Simulation summary

Hg4Sb (mercury antimonide) in R-3m, #166 | DFT (PBEsol) | mean atomic volume 24.3 Å³ per atom
Ni4GeSi3 in R3 | r2SCAN meta-GGA | average DOS within approximately ±0.2 eV of the Fermi level 0.308 states/eV per atom
Sn2ZnH6 (tin zinc hydride) in I4/mmm, #139 | DFT (PBEsol) (remark: without LO-TO splitting) | highest Γ-point phonon frequency 1620 cm^-1
BiAlO3 (bismuth aluminum oxide) in P4mm, #99 | r2SCAN meta-GGA (remark: doubtful: it includes the strain energy of another functional's geometry) | ΔH_f -2.31 eV atom⁻¹
TiCrP in P-62m | PET-OMat-S (machine-learned potential) | mean atomic volume 12.8 Å³ per atom [experimental value: volume 12.96 Å³/atom (diffraction)]
intermetallic Y2CuGa8 in P4/mmm, #123 | DFT-LDA | average DOS within approximately ±0.4 eV of the Fermi level 0.371 states/eV per atom
HCdOBr in P63mc, on the lattice of HCdOCl | HSE06@PBE | calculated E_g^dir 2.726 eV
Co2PCl in P-4m2, #115 | DFT (PBEsol) | average DOS within approximately ±0.2 eV of the Fermi level 1.136 states/eV per atom | mean Fermi velocity ⟨v_F⟩ 1.457 10⁵ m/s | spin polarization ratio near the Fermi energy -75.24 % | highest spin magnetic moment among all atomic sites 0.967 μ_B
TaGeSi in Fdd2, #43 | DFT (PBEsol) | ΔH_f -0.39 eV atom⁻¹
NbTiAlC (niobium titanium aluminum carbide) in P3m1, #156 | DFT (PBEsol) | mean atomic volume 13.9 Å³ per atom
CSi7 in R3, #146, -1.5% uniaxial deformation along [11-20] | MACE-MPA-0 (machine-learned potential) | mean atomic volume 15.7 Å³ per atom
ordered W0.25Mo0.75S2 in Pm, #6 | r2SCAN+D3(BJ) | ΔH_f -0.85 eV atom⁻¹
intermetallic NiFe in Pm-3m, #221 | DFT-LDA | mean atomic volume 10.7 Å³ per atom [experimental value: NiFe (P4/mmm): volume 11.49 Å³/atom (diffraction)]
RbCdSb in P4/nmm, +1.2% biaxial strain in the (001) plane | rSCAN | mean atomic volume 35.2 Å³ per atom
Hg3PbSeTe3 in P4/mmm, #123 | SCAN | average DOS within approximately ±0.2 eV of the Fermi level 0.465 states/eV per atom
Mg3Sb2 in Pn-3m | GW (G0W0@PBE) | calculated E_g^dir 0.942 eV